First-principles data

At the scalar-relativistic LDA level, an isolated pair of neutral B and In atoms (lowest electronic state found, spin-unrestricted) (remark: unlike r2SCAN's) shows an excess of α over β electrons at an interatomic distance of 0.35 Å of 0.00.
At the HSE06 on r²SCAN geometries level, an O atom (bonded to 1 In and 3 Zn at 1.98 to 2.12 Å) in amorphous indium gallium zinc oxide with an atomic ratio of In:Ga:Zn = 5:1:6 (defect-free quenched configuration #4) (remark: such values missed their lab check; a learned potential made the glass) shows a ¹⁷O C_Q of 3.00 MHz.
At the DFT-r2SCAN level, nitrogen-vacancy-assisted migration of nitrogen-site sulfur in wurtzite GaN (space group P63mc, hexagonal) (path: the lowest for long-range travel within one plane, charge +2) (remark: the pair may not be bound; a rival form or path lies close; not checked against measurements) shows a migration volume ΔV_m = ∂E_m/∂P of 2.6 Å^3, a biaxial strain sensitivity of the activation energy for migration, (001) plane, tension positive of -110 meV/%, a minimum strain derivative of the migration barrier over orientations, uniaxial stress along [100] (tensile strain positive) of -106 meV/% and a max. dE_m/dε over orientations (uniaxial stress ∥ [100], tensile ε > 0) of 64 meV/%.
According to transition-state theory on optB88-vdW//r²SCAN+rVV10, the reaction MoOF4 → MoOF3* + F* on clean C54-TiSi2(001) surface (surface cell area 1.57 nm², p = 10 Pa) (remark: r2SCAN+rVV10 missed its lab check on sticking probabilities; a lower, reacted state exists; an upper limit; no saddle was found; the slab has a lower form) has a log10 of the reaction probability at 250 °C of 0.0.
At the optB88-vdW on rev-vdW-DF2 geometries level, an ordered monolayer of the phosphonic acid C11H25O3P (R-PO(OH)2 → RPO3H* + ½ H2, R = undecyl) on bare Cu(100) substrate (grafting density 3.94 molecules/nm², 1 per simulation cell) (remark: not checked against measurements; noisy by about 0.05 eV) shows a bare-surface work function Φ_0 of 4.87 eV.
At the DFT-HSE06 level, the (C_Si–Cu_i) defect complex in alpha-quartz SiO2 (charge 0, spin 1/2, about C2 symmetry, nucleus: Si with 4 O at 1.58 to 1.63 Å, 3.09 Å from the atom with the most spin, mean of 2 alike) (remark: the isotropic part lacks core polarization) shows an isotropic HFCC of ²⁹Si of 0.41 MHz and a silicon-29 dipolar hyperfine coupling constant (A∥ − A_iso)/2 of -0.85 MHz.
At the DFT-r2SCAN level, an H atom (neighbours Zn at 1.67 Å (which has 4 O), Zn at 1.73 Å (4 O); nearest O at 2.18 and 2.38 Å) with the most spin in its sphere at interstitial H (charge 0; as H on metal; nearest metals Zn at 1.7 Å, Zn at 1.7 Å, Zn at 2.6 Å, Zn at 2.8 Å and Zn at 2.9 Å) in amorphous In-Zn-O with In:Zn = 1:5 (remark: a learned potential made the glass; this form is never the stable one in HSE06) shows a s-orbital spin population in the atom's PAW sphere of 0.171 electrons.
At the ωB97M-V//r²SCAN+rVV10 level, the reaction Hf* + 4 F* + 3 Al(CH3)3(g) → Hf vacancy + HfF(CH3)3(g) + 3 AlF(CH3)2(g) at a top Hf atom (originally bonded to 6 F) on HfF4(100) (1.52 nm² cell) (remark: r2SCAN+rVV10 missed its lab check on which materials etch) shows a ΔE_overall per atom removed of 4.36 eV.
At the r²SCAN+rVV10 level, HfI4 adsorbed on bare Ru(0001) (coverage 0.99 per nm², intact) (remark: partly dissociated, with a bond stretched by over 18%) shows a closest bonding distance of adsorbate I to surface Ru of 2.74 Å, a closest bonding distance of adsorbate Hf to surface Ru of 2.43 Å and a largest change in hafnium-iodine bond length on adsorption of 0.512 Å.
According to harmonic transition-state theory on optB88-vdW//rev-vdW-DF2, the decomposition of surface-bound Al(CH3)F to surface-bound Al(CH3) and fluorine adatom on Mo(111) (remark: the same calculation in rev-vdW-DF2 missed its lab check on barriers) has a log10 of the rate constant of the forward reaction in s⁻¹ at 200 °C of 6.9, a log10 of the rate constant of the forward reaction in s⁻¹ at 300 °C of 8.0, a log10 of the rate constant of the forward reaction in s⁻¹ at 400 °C of 8.7 and a base-10 logarithm of the per-site reverse rate constant in s⁻¹ at 300 °C and unit coverages of 10.6.
At the r²SCAN-D4//ωB97X-D3(BJ) level, Cl atom loss from gaseous GaFCl to form GaF (remark: not checked against measurements) shows a dissociation energy at 0 K of 2.08 eV.
According to DFT-r2SCAN, Ti2SnC MAX phase (space group P63/mmc) has a unit-cell parameter a of 3.1647 Å and a c lattice constant of 13.7292 Å. In the lab, it shows a = 3.163, c = 13.675 Å.
According to rev-vdW-DF2, a vacancy of Se beside a vacancy of Se across the layer in free-standing monolayer 2H-MoSe2 (remark: not checked against measurements) has a formation energy for q = 0 with μ_Se = E(bulk Se) of 4.97 eV, a formation energy in charge state 0 with the chemical potentials at the Mo-rich limit of 3.12 eV and a formation energy in charge state 0 with the chemical potentials at the Se-rich limit of 4.97 eV.
At the a collision-limit estimate on CCSD(T)//PBE0-D3(BJ) level, the gas-phase reaction SnMe3(NEtMe) → SnMe3 + NEtMe (remark: not checked against measurements) shows a log10 of an upper bound on the high-pressure rate constant in s⁻¹ at 200 °C of -10.4, a log10 of an upper bound on the high-pressure rate constant in s⁻¹ at 300 °C of -5.2 and a log10 of an upper bound on the high-pressure rate constant in s⁻¹ at 400 °C of -1.5.
At the ωB97M-V/SMD//B3LYP-D4 with no outer waters level, [Ru(CH3N5)2(OH)2(H2O)2]⁺ dissolved in water (octahedral, doublet, ligand bound by 2 ring N, protonated at ring N ×2; ligand, in any protonation state: 5-aminotetrazolate) shows a Ru IAO atomic charge of 1.24 e, a mean intrinsic atomic orbital charge per 5-aminotetrazolate ligand of 0.22 e, a mean IAO charge of the aqua ligands of 0.15 e, an average net charge per OH⁻ ligand from IAO population analysis of -0.49 e, an intrinsic atomic orbital (IAO) charge of the most positive hydrogen of 0.439 e and a Ru spin population of 0.86.
At the r²SCAN+rVV10 on rescaled rev-vdW-DF2 geometries level, Si in place of one Rh atom 1.8 Å below the Rh(100) surface (remark: the same calculation in rev-vdW-DF2 missed its lab check on pure metals) shows a substitutional formation energy E_form (Si supplied by solid silicon, Rh removed to solid rhodium) of -1.56 eV and a solute segregation energy (zero at the corresponding site 3.7 Å deep, negative where this site is more stable) of -0.37 eV.